Computed values

crystal & space group & system & theory & remark & result & lab value \\
\hline
Mg2Sn2As3P & C2, #5 & (110)-oriented surface, terminated by half a layer of As, with Mg beneath, from the bulk band edges & HSE06 & - & E_vac − E_CBM 3.3 eV & - \\
Ba3Mn2WO9 & P-3m1, #164 & - & r²SCAN & - & minimum tungsten–oxygen bond distance d_min 1.93 Å; minimum manganese–oxygen bond distance d_min 1.96 Å; minimum barium–oxygen bond distance d_min 2.81 Å & - \\
V2Ru3Zn & P4/mmm, #123 & (100)-oriented surface, terminated by half a layer of V2Zn, with 3 Ru beneath & r²SCAN & - & perpendicular relaxation of the outermost vanadium atoms away from the slab's central plane -0.12 Å; perpendicular relaxation of the outermost zinc atoms away from the slab's central plane -0.12 Å & - \\
MgV1.75Al0.25O4 & I41/a, #88 & disordered solid solution & r²SCAN+U & - & mean absolute spin magnetic moment within V atomic spheres 1.50 μB & - \\
GeAs2O4 & P21/c & - & r²SCAN with HSE06 band edges & Its two limits cross in one growth, so at every Fermi level some native defect's formation energy is below zero, and by these energies the crystal would disorder or decompose in that growth & p-type doping limit above the VBM 1.75 eV; n-type doping limit below the CBM 2.48 eV & - \\
Sr2Bi2O2S3 & C2/m, #12 & - & r²SCAN with HSE06 band edges & - & p-type doping limit above the VBM 0.85 eV; n-type doping limit below the CBM 0.30 eV & - \\
LaRhSi2 & Cmcm & (001) surface, ending in LaRhSi2 over LaRhSi2 & r²SCAN & - & vacuum work function 3.7 eV & - \\
hexagonal boron nitride & - & interstitial Br diffusion, charge state -1 & RPA+ on HSE06's orbitals & this method missed its lab check & migration energy barrier E_m within the (0 0 1) plane 0.18 eV & - \\
DyPtSb & F-43m & interstitial H & r²SCAN with HSE06 band edges & 4f levels left out & trap level E_t − E_v (+/-) 0.22 eV; trap depth E_c − E_t (+/-) 0.55 eV & - \\
monoclinic Ba2CoSi2O7 & - & - & r²SCAN+U & - & V/N 15 Å^3/atom & volume 14.91 Å³/atom (diffraction) \\
Al4TiO8 & C2/m, #12 & V_O, crystallographic site 4i, (x, y, z) = (0.36, 0, 0.54) & r²SCAN with HSE06 band edges & further charges may be stable & full width at half maximum of the emission band at 300 K for hole capture at charge +1 0.66 eV & - \\
bixbyite In2O3 & Ia-3 & C on O's site next to a vacancy of O & r²SCAN & C_O–v_O(+8) may not be converged; the host may rearrange around C_O–v_O(+8) & metastable trap level E_t − E_v (8+/7+) -0.11 eV & - \\
Ge2SbS3 & P21/m, #11 & (100)-oriented surface, S-terminated, with Ge beneath & r²SCAN+rVV10 & - & vacuum work function 5.2 eV & - \\
ordered Ba1.5Ca0.5Sn & Ibam, #72 & (110)-oriented surface, terminated by half a layer of Ba, with Ba beneath, from the bulk band edges & r²SCAN & - & E_vac − E_VBM 2.0 eV & - \\
β-gallium(III) oxide & - & Zn_Ga–Li_Ga pair & r²SCAN & - & ΔE relative to the closest pair (lowest found, q = -3, d = 4.47 Å) -0.18 eV & - \\
YCu7O12 & Im-3, #204 & (110)-oriented surface, terminated by half a layer of O, with O beneath, from the bulk band edges & r²SCAN & - & E_vac − E_CBM 5.8 eV & - \\